formula  symmetry  method  calculated direct band gap [eV]  expt.
CuHg2GaTe4  #31  hybrid DFT (HSE06)  0.64  -
In4GaN5  #36  r2SCAN+rVV10  0.38  Ga0.2In0.8N (alloy, P63mc): band gap 0.98 eV (film, 10 K, photoluminescence)